Calculated properties

cubic Cs2KMoF6 (cesium potassium molybdenum fluoride) (#225) was studied in r2SCAN+U, where its formation energy equals -3.0 eV per atom. orthorhombic silicon monoselenide (SiSe) (#62) was studied in optB86b-vdW, where its formation energy equals -0.1 eV per atom. Experiment gives KFeO2 (Pbca) a formation enthalpy of -691 kJ/mol (298 K, thermochemical tables). tetragonal potassium ferrite (KFeO2) (#122) was studied in r2SCAN meta-GGA, where its formation energy equals -1.8 eV per atom. Within r2SCAN meta-GGA, rhombohedral Ta2Fe3Ge (tantalum iron germanide) (#166) is found to have a formation energy of -0.2 eV per atom.